Simulation summary

## Ga2BPAs2 (Imm2)
PBEsol results
cell volume per atom: 18.4 Å³/atom

## Sn4S2Se5Te (P3m1)
r²SCAN+D3(BJ) results
cell volume per atom: 26.2 Å³/atom

## Sr2Pd2Al (Fdd2)
PBEsol results
cell volume per atom: 23.9 Å³/atom
experiment: volume 24.52 Å³/atom (293 K, diffraction)

## KTlInTiCl6 (R3)
HSE06 results
cell volume per atom: 31.0 Å³/atom

## CaAl2Sb (P4/mmm)
r²SCAN results
cell volume per atom: 22.5 Å³/atom

## Pb5Hf3Ti2O15 (R3m), at 5 GPa
PBEsol results
cell volume per atom: 13.0 Å³/atom

## ordered Si<sub>0.5</sub>Ge<sub>0.5</sub> (P-4m2), +1.5% equibiaxial strain in (100)
r²SCAN results
cell volume per atom: 21.8 Å³/atom

## FeIr2Al4 (I4/mmm)
PBEsol results
cell volume per atom: 14.3 Å³/atom